First-principles data

TiC in P63/mmc by PET-MAD-S 1.6 (machine-learned potential) -> Hill shear modulus 154.2 GPa, Hill-averaged Young's modulus 378.1 GPa, ΔE relative to the B1 phase 478.0 meV/atom, VRH Poisson's ratio 0.226, longitudinal sound velocity v_l (polycrystalline) 9.706 km/s, transverse elastic wave velocity in the polycrystal 5.775 km/s; vs experiment: TiC (Fm-3m): shear modulus 187 GPa (single-crystal shear modulus on the glide plane), longitudinal speed of sound 10.12 km/s (ceramic, ultrasonic pulse-echo), transverse speed of sound 6.1 km/s (ceramic, 96% dense, pulse-echo ultrasonic); TiC (face centered cubic, Fm-3m): Poisson's ratio 0.19; TiC (phase not stated): Young's modulus 450 GPa (fibre, tensile modulus)
ordered GaP0.5Sb0.5 in P3m1 by HISS -> calculated minimum direct energy gap 0.331 eV
U3Si in Pm-3m by r2SCAN+SOC -> volume 19.3 Å^3/atom; vs experiment: volume 20.52 Å³/atom (diffraction)
V5CuOs4 in P4/mmm by DFT (r2SCAN) -> volume 13.3 Å^3/atom